Computed values

Task: estimate the PET-OMat-S (machine-learned potential) result for Ga in I-43d (+0.8% uniaxial strain along [111]).
Answer: volume 18.9 Å³ per atom
When unstrained Ga (Cmcm) is measured, the volume is 18.68 Å³/atom (257 K, diffraction).

Q: What does TPSS give for Ba₂ZrPbO₆ in Fm3̄m, No. 225 (biaxial ε_∥ = +2%, (111) plane)?
A: The energy relative to the unstrained cell is 9.094 meV/atom and the mean in-plane stress, positive in tension is 4.832 GPa.

Task: estimate the GGA-PBEsol result for B2 CoFe (under uniaxial strain of -3% in the [110] direction).
Answer: net moment 2.21 μB per atom
As measured, unstrained Fe0.5Co0.5 (Pm-3m) has a saturation moment per atom of 2.42 μB (magnetization).

Task: estimate the AM05 result for NiAl in R-3m (started as CuPt type).
Answer: elastic constant C13 90.12 GPa, elastic constant C33 363.7 GPa, elastic constant C44 72.42 GPa, Poisson's ratio (Hill average) 0.306, longitudinal speed of sound in a polycrystal 6.587 km/s and transverse speed of sound in a polycrystal 3.480 km/s
When NiAl (Pm-3m) is measured, the Poisson's ratio is 0.307.

Task: estimate the DFT-LDA result for skippenite (Bi₂Se₂Te) in R3̄m, No. 166.
Answer: volume 29.1 Å³ per atom
As measured, it has a volume of 29.43 Å³/atom (diffraction).

Task: estimate the optB88-vdW result for TaSi in P63/mmc (at 3 GPa) (remark: without LO-TO splitting).
Answer: top optical phonon 458 cm⁻¹

Q: What does r²SCAN give for HgSiN₂ in P3m1, No. 156 (under 2.5 GPa) (remark: doubtful)?
A: The density of states within about 0.2 eV of the Fermi level is 0.057 states/eV per atom.

Task: estimate the GGA-PBEsol result for TaNbC in P3m1, No. 156 (remark: doubtful: it includes the strain energy of another functional's geometry).
Answer: energy of formation -0.60 eV per atom